1. CdZnCl4, ultrathin sheet, under an in-plane biaxial strain of +0.5%: GGA-PBE lowest optical phonon frequency at Γ (imaginary shown as negative) 54.16 cm-1
2. trigonal InY2AlN4 (P3m1), +1% biaxial strain in (0001), no Poisson relaxation: GGA-PBEsol elastic strain energy 2.576 meV per atom, half-trace of the in-plane stress tensor (compression negative) 2.805 GPa
3. orthorhombic CdZn5O6 (Pmm2): GGA-PBE distance from Zn to its farthest first-shell neighbor 2.023 angstrom
4. monoclinic YScSi2O7 (C2): HSE06 theoretical VBM–CBM gap 6.61 eV
5. monoclinic GaAlO3 (Cm), +2.25% biaxial strain in (001), no Poisson relaxation: GGA-PBEsol elastic strain energy 12.18 meV per atom, half-trace of the in-plane stress tensor (compression negative) 8.786 GPa
6. wurtzite aluminum nitride, ε_biax = +1% in the (0001) plane: GGA-PBEsol elastic strain energy 2.814 meV per atom, half-trace of the in-plane stress tensor (compression negative) 4.356 GPa
7. orthorhombic Ti2TaVSi4 (Pmm2): SevenNet-0 (machine-learned potential) (remark: doubtful: it relaxed to a cell whose proportions differ from the given one's by over 8%) formation enthalpy -0.47 eV/atom
8. orthorhombic FeCoB2 (Pmn2_1): MACE-MPA-0 (machine-learned potential) (remark: without LO-TO splitting) highest optical phonon frequency at Γ 709 cm-1
9. hexagonal MoCrS4 (P-6m2), ε_biax = +1.2% in the (0001) plane: SevenNet-0+D3(BJ) (machine-learned potential) lowest optical phonon frequency at Γ (imaginary shown as negative) 35.14 cm-1
10. monoclinic TiSnTe4 (P2/m), uniaxial [010] strain of -1%: vdW-DF-cx near-Fermi-level density of states (DOS, window half-width ≈ 0.2 eV) 0.533 states/eV per atom
11. InGaSb2N4 (Pm): GGA-PBEsol average volume per atom 16.4 Å³/atom
12. NiAs-type titanium monoantimonide: GGA-PBEsol D_calc 6.611 g/cm³, ⟨dNN⟩ 2.774 angstrom, lattice parameter a 3.982 angstrom, lattice parameter c 6.206 angstrom, ⟨dNN⟩ (Ti site, 8-fold coordination) 2.856 angstrom; vs experiment: a = 4.115, c = 6.264 Å (B8_1)
13. GaAlPSb (I212121), +3.6% shear strain between [100] and [001]: GGA-PBEsol conduction-band effective mass 0.09 mₑ
14. monoclinic strontium (C2/m): GGA-PBEsol structural energy difference ΔE relative to the fcc phase 7.68 meV per atom, isotropic Poisson ratio (VRH) 0.267, speed of sound (longitudinal, polycrystalline) 2.793 km/s, S-wave velocity of the polycrystalline material 1.575 km/s, Debye temperature from elastic constants 139.7 K; vs experiment: Sr (Fm-3m): longitudinal speed of sound 2.78 km/s (293 K), transverse speed of sound 1520 m/s, or 1.52 km/s, Debye temperature 140 K (approximate value); Sr (fcc, Fm-3m): Poisson's ratio 0.28 (polycrystal, derived from measured elastic moduli)
15. orthorhombic dicobalt carbide (Pnnm): GGA-PBE lattice parameter a 4.359 angstrom, unit-cell edge length b 4.362 angstrom, lattice parameter c 2.873 angstrom, D_calc 7.896 g/cm³, ⟨dNN⟩ 1.898 angstrom, shortest C–neighbor distance in the first coordination shell 1.898 angstrom; vs experiment: a = 4.371, b = 4.447, c = 2.897 Å (diffraction, on the paper's own axes), density 7.67 g/cm³ (X-ray density)
16. InGaTe2 (P-6m2): HSE06@PBE theoretical VBM–CBM gap 0.75 eV
17. rhombohedral Li2RhPtGa4 (R-3m), ε_biax = +1% in the (0001) plane: r²SCAN average volume per atom 14.1 Å³/atom
18. orthorhombic Zr2MoRu3Si3 (Amm2): LDA theoretical VBM–CBM gap 0.00 eV
19. CdHgZn2S4 (P3m1), +1.2% biaxial strain in the (0001) plane: GGA-PBEsol lattice parameter a 3.991 angstrom, lattice parameter c 12.99 angstrom, D_calc 5.300 g/cm³, ⟨dNN⟩ 2.386 angstrom, shortest Hg–neighbor distance in the first coordination shell 2.519 angstrom, distance from Hg to its farthest first-shell neighbor 2.519 angstrom
20. CaPbTi2O6 (Pmm2), -1.5% uniaxial strain along [010]: GGA-PBEsol elastic strain energy 1.155 meV per atom, uniaxial stress (+ tensile, − compressive) -1.967 GPa
21. hexagonal NdMnAl9 (P6_3/mmc): GGA-PBE formation enthalpy -0.20 eV/atom
22. trigonal FeRhAsBi (P3m1): SCAN (remark: not the ground state) near-Fermi-level density of states (DOS, window half-width ≈ 0.2 eV) 0.695 states/eV per atom, Fermi velocity averaged over the Fermi surface 5.084 10⁵ m/s, spin polarization near the Fermi level -19.83 %, largest local magnetic moment (spin contribution) 2.694 μB
23. SrPrCo3O7 (P21): PBE+U lattice parameter a 5.339 angstrom, unit-cell edge length b 7.996 angstrom, lattice parameter c 8.109 angstrom, conventional-cell β 91.70 degrees
24. MgZnSn4O10 (Amm2): rigid-ion Morse (force field) average volume per atom 12.9 Å³/atom
25. monoclinic HfSnS4 (P2/m), +3% biaxial strain in (100), no Poisson relaxation: SevenNet-l3i5+D3(BJ) (machine-learned potential) (remark: without LO-TO splitting) highest optical phonon frequency at Γ 307 cm-1
26. cubic strontium stannate: HSE06 theoretical VBM–CBM gap 2.69 eV; vs experiment: SrSnO3 (Pnma): band gap 3.93 eV
27. shandite-type Ni3Sn2S2, ε_biax = +2% in the (11-20) plane: GGA-PBEsol lattice parameter a 5.479 angstrom, lattice parameter c 13.30 angstrom, D_calc 7.020 g/cm³, ⟨dNN⟩ 2.317 angstrom, shortest S–neighbor distance in the first coordination shell 2.169 angstrom, distance from S to its farthest first-shell neighbor 2.177 angstrom; vs experiment: unstrained Ni3Sn2S2 (R-3m): a = 5.465, c = 13.196 Å (powder X-ray diffraction); unstrained Ni3Sn2S2 (rhombohedral, R-3m): density 6.97 g/cm³ (calculated from X-ray cell)
28. trigonal Hf3V3Al6C10 (P-3m1): MACE-MPA-0 (machine-learned potential) average volume per atom 11.1 Å³/atom
29. tetragonal Mg3Zn2O5 (I4/mmm): LDA average volume per atom 9.4 Å³/atom
30. GeSi3 (P3m1), +1.6% uniaxial strain along [0001]: Tersoff (force field) (remark: without LO-TO splitting) highest optical phonon frequency at Γ 513 cm-1; vs experiment: Si0.75Ge0.25 (diamond-type random alloy, Fd-3m): highest zone-centre phonon 502 cm⁻¹ (film, 300 K, Raman scattering)
31. trigonal InAlN2 (P3m1), +1% biaxial strain in (0001), no Poisson relaxation: GGA-PBEsol ⟨dNN⟩ 1.964 angstrom, shortest N–neighbor distance in the first coordination shell 1.874 angstrom, distance from N to its farthest first-shell neighbor 2.188 angstrom
32. tetragonal hafnium titanate (I-4m2), 6 GPa: GGA-PBEsol lattice parameter a 3.855 angstrom, lattice parameter c 9.839 angstrom, D_calc 6.594 g/cm³, ⟨dNN⟩ 1.959 angstrom, shortest Ti–neighbor distance in the first coordination shell 1.949 angstrom, distance from Ti to its farthest first-shell neighbor 1.958 angstrom; vs experiment: HfTiO4 (Pbcn) at ambient pressure: density 7.21 g/cm³